Computed values

Q: What does RPBE give for rock-salt calcium selenide?
A: The bulk modulus B_0 is 43 GPa.
Experiment gives it a bulk modulus of 51 GPa.

Q: What does r²SCANh, Reuss's bound, as under hydrostatic pressure give for CuAs2O4 in P42/mbc?
A: The bulk modulus B_0 is 31 GPa.

Task: estimate the BEEF-vdW result for beta-Ga2O3 in C2/m.
Answer: bulk modulus B_0 150 GPa
As measured, it has a bulk modulus of 202 GPa (β).

Q: What does PBE0, Reuss's bound, as under hydrostatic pressure give for monoclinic ZrO2 in P21/c?
A: The bulk modulus B_0 is 200 GPa.
Experiment gives it a bulk modulus of 187 GPa (single crystal, average of single-crystal elastic constants from Brillouin scattering).

Task: estimate the AM05 result for monticellite (calcium magnesium orthosilicate).
Answer: bulk modulus B_0 103 GPa
As measured, it has a bulk modulus of 113.4 GPa (monticellite, 298 K).

Task: estimate the r2SCAN result for chalcopyrite cadmium germanium arsenide in I-42d.
Answer: bulk modulus B_0 61 GPa
In experiments on CdGeAs2 (I-42d), the bulk modulus is 70 GPa.

Task: estimate the LAK, Reuss's bound, as under hydrostatic pressure result for manganese metasilicate clinopyroxene.
Answer: bulk modulus B_0 69 GPa
Experimentally, MnSiO3 (P21/c) has a bulk modulus of 102 GPa (clinopyroxene P21/c).

Task: estimate the PBEsol, Reuss's bound, as under hydrostatic pressure result for alunite (KAl3(SO4)2(OH)6).
Answer: bulk modulus B_0 55 GPa

Q: What does BEEF-vdW give for Si (silicon)?
A: The bulk modulus B_0 is 90 GPa.
In experiments on it, the bulk modulus is 98 GPa (diamond).

Q: What does r2SCAN give for zinc-blende cadmium selenide in F-43m?
A: The bulk modulus B_0 is 52 GPa.
In experiments on CdSe (P63mc), the bulk modulus is 53.4 GPa.

Q: What does r²SCAN+U give for monoclinic CePO4 (cerium phosphate) in P21/c?
A: The bulk modulus B_0 is 119 GPa.
When it is measured, the bulk modulus is 121 GPa (polycrystal).

Task: estimate the revPBE+D3 result for AlB2-type hafnium diboride.
Answer: bulk modulus B_0 263 GPa
As measured, HfB2 (P6/mmm) has a bulk modulus of 282 GPa (powder, radial X-ray diffraction under pressure).